## As2Te3 [P31, #144]
r2SCAN+rVV10 results
theoretical minimum direct energy gap: 0.75 eV
observed: As2Te3 (C2/m): band gap = 1.0 eV (298 K)

## WIr3Si4 [C2/m]
r²SCAN results
average volume per atom: 14.2 A^3/atom

## ScZn2Ga [Cmcm, #63]
r²SCAN results
enthalpy of formation: -0.42 eV per atom

## AsO [P21/c, #14]
r2SCAN+rVV10 results
net magnetic moment μ: 0.00 μ_B/atom

## Mn2FeMoO6 [Pna21]
r2SCAN+U results
ρ_calc: 5.09 g/cm^3

## Ca2Fe3RuGe4 [P1, #1], (11-1) face
r²SCAN results
γ_surf: 1.16 J/m2

## Cu3Mo2O9 [P-1]
r2SCAN+U+rVV10 results
maximum local moment m_max: 0.71 μB
magnetic polarization J: 0.00 T
ferromagnetic stabilization energy relative to the lowest competing magnetic order: -9 meV per magnetic atom
observed: Cu3Mo2O9 (monoclinic P2_1/m, P21/m): ordered moment = 0.5 μB (for Cu, 1.6 K, neutron powder diffraction)

## Al12W5O33 [R-3, #148]
r²SCAN results
net magnetic moment μ: 0.00 μ_B/atom

## GeSb2Se5 [C2/m, #12]
r2SCAN+rVV10 results
enthalpy of formation: -0.28 eV per atom

## V5Os3B12 [P-6m2, #187]
r²SCAN results
enthalpy of formation: -0.59 eV per atom

## zinc-blende SnC
r²SCAN results
average volume per atom: 16.1 A^3/atom

## MnMoF5 [P1]
r2SCAN+U results
net magnetic moment μ: 0.00 μ_B/atom

## Li2CaMgAs2 [F-43m, #216]
HSE results
theoretical minimum direct energy gap: 2.14 eV
ρ_calc: 2.85 g/cm^3

## KNiAl2(PO4)3·2H2O [C2/c, #15]
r2SCAN+U results
average volume per atom: 10.9 A^3/atom

## P2O2Te [Cmce]
r2SCAN+rVV10 results
average volume per atom: 19.5 A^3/atom

## InReS3 [I-4m2, #119]
r2SCAN+rVV10 results
net magnetic moment μ: 0.00 μ_B/atom

## NaNi3Al4O12 [C2/m]
r²SCAN results
theoretical band-gap energy: 0.82 eV

## Ba2LaRuNb4O15 [P4/mbm, #127]
r²SCAN results
ρ_calc: 5.97 g/cm^3
E_compound − E_competing phases: 38 meV atom⁻¹
E_coh per atom: 6.55 eV per atom
N(EF): 0.10 per eV per atom

## NaCrP2S6 [Fdd2, #43]
r²SCAN results
G: 14 GPa
Young's modulus of elasticity: 34 GPa

## Li2CuO2 [Immm, #71]
r2SCAN+U results
enthalpy of formation: -1.61 eV per atom
observed: formation enthalpy = -778.2 kJ/mol (powder, 298 K, oxide melt drop solution calorimetry)

## VSe [R-3m, #166], double counting: following, bands: r2scan, kelvin: 600
r2SCAN+DMFT at 600 K results
share of the density of states projected onto magnetic ions at the poorer gap edge in dynamical mean-field theory (0 if there is no gap or a wide band sets it): 87 %

## Rh2Pd3Bi4 [Pmmn, #59]
r2SCAN+rVV10 results
net magnetic moment μ: 0.00 μ_B/atom

## YMnNi [Imma]
r²SCAN results
ρ_calc: 6.58 g/cm^3
E_compound − E_competing phases: 38 meV atom⁻¹
E_coh per atom: 4.23 eV per atom
N(EF): 0.55 per eV per atom

## CuO [C2/c, #15]
r2SCAN+U results
remark: not an altermagnet
degree of spin polarisation of a current flowing in the best direction: 0.00 %
maximum altermagnetic spin splitting: 0.00 eV
average AM spin splitting: 0.000 eV